Calculated properties

PBEsol run on LaY2Co2B2O3 [I4/mmm, No. 139] finished: volume = 12 Å³ per atom
vdW-DF2 run on carbon diselenide (CSe2) [Pa-3, No. 205] finished: volume = 33 Å³ per atom
PET-OMat-S (machine-learned potential) run on zirconium aluminum carbide Zr3AlC [Pm-3m, No. 221], -0.5% biaxial strain parallel to (001) finished: volume = 18 Å³ per atom
PBEsol run on TiW2Al6 [C222], at 3 GPa finished: volume = 15 Å³ per atom
PBEsol run on yttrium oxide Y2O [P-3m1, No. 164] finished: volume = 20 Å³ per atom
r2SCAN run on barium aluminate (BaAl2O4) [P6_322, No. 182], +2.4% biaxial strain parallel to (0001) finished: volume = 15 Å³ per atom [lab value: unstrained BaAl2O4 (P6322): volume 14.82 Å³/atom (diffraction)]
rev-vdW-DF2 run on mercury zinc telluride Hg2Zn3Te5 [I-4m2, No. 119], -1.5% biaxial strain parallel to (001) finished: volume = 31 Å³ per atom
r²SCAN+rVV10 run on potassium cobalt sulfide KCo2S2 [I4/mmm, No. 139] finished: volume = 18 Å³ per atom
SevenNet-0 (machine-learned potential) run on 9R perovskite barium metasilicate finished: volume = 12 Å³ per atom
PET-OMat-S (machine-learned potential) run on Sn3Ge3Se5Te [P4mm, No. 99] finished: volume = 27 Å³ per atom
PBEsol run on V-Ru-Co compound V6RuCo [Pm-3, No. 200] finished: volume = 13 Å³ per atom
r2SCAN run on MgZrGa6 [Cm] finished: volume = 17 Å³ per atom
PBEsol run on HfMn3Zn8 [P3m1] finished: volume = 14 Å³ per atom
rVV10 run on C16H11BrO [P2_1/c, No. 14] finished: volume = 10 Å³ per atom [lab value: volume 10.64 Å³/atom (153 K, diffraction)]
r2SCAN run on mercury zinc telluride HgZnTe2 [P3m1, No. 156] finished: volume = 32 Å³ per atom
rigid-ion Morse (force field) run on titanium zirconium oxide TiZrO4 [C2/m, No. 12], uniaxially strained by +3% along [001] finished: volume = 14 Å³ per atom